At the r2SCAN+rVV10 level, Hg3Ga2Te5Br2 [Amm2] shows a volume of 32.7 Å³ per atom. According to DFT-r2SCAN, LiCu2S2 [I-42d] has a volume of 15.4 Å³ per atom. According to r2SCAN+U, rhombohedral LaFeO3 has a volume of 12.2 Å³ per atom. When LaFeO3 (Pnma) is measured, the volume is 12.11 Å³/atom (diffraction). According to r2SCAN+rVV10, BC2N [Amm2] has a volume of 8.8 Å³ per atom.